DFT results

Al$_{2}$CsGa$_{2}$Ir$_{4}$ in P4/nmm by r2SCAN+rVV10 => average volume per atom 18.0 Å³ per atom
RbSc$_{21}$Se$_{30}$ in C2/m by r2SCAN meta-GGA => average volume per atom 26.1 Å³ per atom
B$_{5}$Hf$_{2}$PbZr in P$\bar{6}$m2 by r2SCAN meta-GGA => average volume per atom 12.6 Å³ per atom
I$_{2}$OSn$_{2}$ in C2/m by HSE06+D3 => average volume per atom 30.3 Å³ per atom
Li$_{2}$Na$_{2}$O$_{6}$TeZn in Fddd by HSE06 hybrid DFT => average volume per atom 11.1 Å³ per atom
WO3 in Pna21 by r2SCAN+U => average volume per atom 15.1 Å³ per atom [experiment: WO3 (P21/c): volume = 13.22 Å³/atom (diffraction)]
Ag$_{47}$S$_{24}$Tl in Pm by r2SCANh => average volume per atom 20.6 Å³ per atom
O$_{12}$TiV$_{4}$ in P2$_{1}$3 by r2SCAN+U => average volume per atom 15.7 Å³ per atom
AlIrPdSiTe$_{2}$ in P2$_{1}$/c by r2SCAN+rVV10 => average volume per atom 19.9 Å³ per atom
CsS$_{6}$TaTe$_{2}$W$_{3}$ in P$\bar{6}$m2 by r2SCAN+rVV10 => average volume per atom 25.7 Å³ per atom
Cu15O8 in R-3m by r2SCAN meta-GGA => average volume per atom 13.0 Å³ per atom
Ba5Bi2Te2 in R3 by r2SCAN+rVV10 => average volume per atom 42.8 Å³ per atom
Ca$_{11}$NaSb$_{6}$ in P4/nmm by r2SCAN+rVV10 => average volume per atom 31.3 Å³ per atom
BiSc2O3Cl3 in P31m by r2SCAN+rVV10 => average volume per atom 18.1 Å³ per atom
orthorhombic LiO$_{2}$ by r2SCAN+rVV10 => average volume per atom 8.8 Å³ per atom [experiment: volume = 9.61 Å³/atom (diffraction)]
Al2Th4N3 in P-3m1 by DFT (PBEsol) => average volume per atom 19.3 Å³ per atom
Ba$_{6}$Mo$_{3}$Nd$_{2}$O$_{18}$Y in C2/m by r2SCAN+U => average volume per atom 15.4 Å³ per atom
Co$_{2}$Lu$_{2}$O$_{7}$ in Fd$\bar{3}$m by r2SCAN meta-GGA => average volume per atom 10.4 Å³ per atom
F$_{8}$HfSn$_{2}$ in C2/m by r2SCAN+rVV10 => average volume per atom 16.6 Å³ per atom
Cl$_{4}$Cs$_{2}$Mg in I4/mmm by r2SCAN+rVV10 => average volume per atom 30.6 Å³ per atom [experiment: Cl4Cs2Mg (Pnma): volume = 34.72 Å³/atom (diffraction)]
LuScPd in I41/amd by r2SCAN meta-GGA => average volume per atom 21.3 Å³ per atom
Al$_{2}$MgN$_{4}$Pb$_{3}$SnZr$_{8}$ in Pm by r2SCAN meta-GGA => average volume per atom 19.1 Å³ per atom
Ga$_{3}$LaTe$_{6}$ in I4/mcm by r2SCAN+rVV10 => average volume per atom 32.6 Å³ per atom
CrO$_{6}$TeY in P$\bar{3}$1c by r2SCAN meta-GGA => average volume per atom 12.3 Å³ per atom
BiLaS in P4/nmm by r2SCAN+rVV10 => average volume per atom 27.7 Å³ per atom
BMgNi$_{3}$ in Pm$\bar{3}$m by r2SCAN+rVV10 => average volume per atom 11.1 Å³ per atom
GeO$_{2}$PbSr$_{6}$ in Pmc2$_{1}$ by r2SCAN meta-GGA => average volume per atom 26.6 Å³ per atom
TaNb2Bi in P4/nmm by r2SCAN meta-GGA => average volume per atom 21.6 Å³ per atom
La2BC in C2/m by r2SCAN meta-GGA => average volume per atom 23.9 Å³ per atom
CsCuS$_{3}$Zr in Cmcm by r2SCAN meta-GGA => average volume per atom 24.1 Å³ per atom
K$_{2}$O$_{8}$P$_{2}$V in P$\bar{3}$ by r2SCAN+U => average volume per atom 14.6 Å³ per atom [experiment: K2O8P2V (P4bm): volume = 14.28 Å³/atom (diffraction)]
O$_{24}$Sn$_{7}$Sr$_{8}$Te in P$\bar{1}$ by r2SCANh => average volume per atom 13.4 Å³ per atom